Calculated properties

With PBEsol0, we obtain for CdMnSe2 (Cm) (+1.6% biaxial strain in the (010) plane) a computed bandgap energy of 2.73 eV. With PBE+D3(BJ), we obtain for Sb2Se2Te (R-3m) ((0001) plane strained biaxially by -1%) (remark: without LO-TO splitting) a top zone-centre optical mode of 197 cm^-1. Calculations on K2OsCl4Br2 (Imm2) (at 1 GPa) with DFT (PBE) yield a volume per atom of 27.5 A^3/atom. Calculations on a 2D sheet of Ge2SeTe (under an in-plane biaxial strain of +1.5%) with DFT-LDA yield an E_vac − E_VBM of 4.50 eV. With SCAN, we obtain for In2Ga2N3As (Pm) an E_form of -0.19 eV/atom. With DFT (PBEsol), we obtain for InGaN2 (P3m1) ((0001) plane strained biaxially by +2%) a strain component in the direction normal to (0001) of -1.200 %. In experiments on GaP (F-43m), the smallest direct gap is 2.77 eV (298 K, spectroscopic ellipsometry). Calculations on zinc blende gallium phosphide with DFT (PBE) yield a computed minimum direct energy gap of 1.843 eV. With DFT (PBEsol), we obtain for FePt2Ni9 (Cmmm) a near-Fermi-level density of states (DOS, window half-width ≈ 0.4 eV) of 1.275 states/eV per atom, a DOS spin polarization near E_F of -59.09 % and a largest atomic spin magnetic moment of 2.938 μ_B. With revPBE, we obtain for Ga2NP (P3m1) ((0001) plane strained biaxially by +1.5%) (remark: doubtful: it includes the strain energy of another functional's geometry) a ΔE vs. the undeformed cell of -0.541 meV atom⁻¹. With DFT-LDA, we obtain for Pd6Ge2Si (P-62m) a near-Fermi-level density of states (DOS, window half-width ≈ 0.2 eV) of 0.261 states/eV per atom. With DFT-LDA, we obtain for Co2PtPd (Cmmm) a near-Fermi-level density of states (DOS, window half-width ≈ 0.2 eV) of 1.282 states/eV per atom, an average band velocity magnitude at E_F of 3.050 10⁵ m/s, a DOS spin polarization near E_F of -68.57 % and a largest atomic spin magnetic moment of 1.843 μ_B. In experiments on Si0.5Ge0.5 (diamond-type random alloy, Fd-3m), the highest zone-centre phonon is 490 cm⁻¹ (film, 300 K, Raman scattering). Calculations on SiGe (P3m1) (at 3 GPa) with AM05 (remark: without LO-TO splitting) yield a top zone-centre optical mode of 493 cm^-1.